| compound | space group | case | experiment | functional | remark | calculated lowest direct band-gap energy E_dir [eV] |
|---|---|---|---|---|---|---|
| monoclinic SnGeSi₂O₈ | Pm | +1% (010) biaxial strain | - | HSE06@PBE | - | 3.708 |
| InGa3Se3S | P3m1 | at 4.5 GPa | - | rev-vdW-DF2 | - | 0.552 |
| cubic Ga₈P₇As | F4̄3m | +0.75% (111) biaxial strain | - | HSE06@PBE | - | 2.020 |
| Pb3ZrTi2O9 | Cmm2 | - | - | r2SCAN+rVV10 | doubtful: it relaxed to a cell whose proportions differ from the given one's by over 8% | 2.999 |
| monoclinic AgNaI₂O₆ | Pc | - | - | HSE06 | - | 3.532 |
| pyrite-type PtP2 | Pa-3 | -1.5% biaxial strain in the (001) plane | - | HSE06@PBE | - | 2.166 |
| monoclinic Al₄Te₂SeS | Pm | +0.5% (100) biaxial strain | - | TASK | - | 2.443 |
| monoclinic AlGaIn₂O₆ | Cm | - | - | HSE06@PBE | - | 3.192 |
| monoclinic Ga₂PbO₄ | Cc | - | - | mBJ | - | 4.810 |
| WMoS2Se2 | Pm | -1% biaxial strain in the (001) plane | WMoS2Se2 (alloy, P63/mmc): optical gap 1.74 eV (nanostructure, UV-Vis absorbance) | HSE06@PBE | - | 1.562 |
| rock-salt sodium fluoride | - | - | band gap 11.5 eV (approximate) | PBEsol | - | 6.221 |
| rhombohedral TiAl₂BaO₆ | R32 | - | - | RPBE | - | 1.657 |
| cubic thallium monoiodide | - | - | TlI (Cmcm): band gap 2.8 eV | r2SCAN+SOC | - | 2.086 |
| scandium orthoaluminate (ScAlO₃) | - | two-dimensional structure | - | HSE06 | - | 3.764 |
| ScGaAl2O6 | R3 | - | - | revPBE | - | 4.069 |
| tetragonal ZnMg₃Cd₄Te₈ | I4̄m2 | under 1 GPa pressure | - | mBJ | - | 2.380 |
| In6Ga6TeS2Se9 | P31m | - | - | HSE06@PBE | - | 1.245 |
| rhombohedral silver orthothioarsenite (Ag₃AsS₃) | R3c | under uniaxial strain of -1.5% in the [0001] direction | unstrained Ag3AsS3 (R3c): smallest direct gap 2.17 eV (optical absorption) | HSE06@PBE | - | 2.326 |
| rhombohedral In₂LuLaO₆ | R32 | - | - | HSE06 | - | 4.266 |
| monoclinic SnSi₁₁ | Cm | +1.5% (001) biaxial strain | - | PBE | - | 0.405 |
| rhombohedral AlInCdO₄ | R3m | - | - | PBEsol | - | 1.004 |
| tetragonal Zn₂Na₂O₃ | P4₃2₁2 | +1% (100) biaxial strain | - | HSE06@PBE | - | 2.955 |
| BaSrTi2O6 | P4/mmm | at 6 GPa | BaSrTi2O6 (alloy, Pm-3m): smallest direct gap 3.96 eV (film, optical transmittance) | PBEsol+U | - | 2.266 |
| orthorhombic GeSiO₄ | Cmmm | -1% (001) biaxial strain | - | HSE03 | - | 4.831 |
| orthorhombic AlGa₅P₆ | C222 | -2.4% (001) biaxial strain | - | HSE06@PBE | - | 2.206 |
| monoclinic AlGa₂BN₄ | Pm | - | - | LDA | - | 2.624 |
| trigonal Al₂InP₃ | P3m1 | +1.2% shear deformation between [0001] and [11̄00] | - | GW (G0W0@LDA) | - | 2.301 |
| Zn6S5Te | Cm | - | - | HSE06@PBE | - | 1.640 |
| CsCl-type CsI | Pm-3m | - | band gap 6.2 eV | GW (G0W0@PBE) | - | 5.795 |
| monoclinic Ge₃Si₃N₈ | Pm | +3% shear deformation between [100] and [010] | - | LDA | - | 3.315 |
| tetragonal Al₄GaP₅ | I4̄m2 | +1% (001) biaxial strain, out-of-plane dimension fixed | - | AM05 | - | 1.548 |
| tetragonal SnBaCs₂Br₂Cl₄ | I4/mmm | - | - | LAK | - | 3.741 |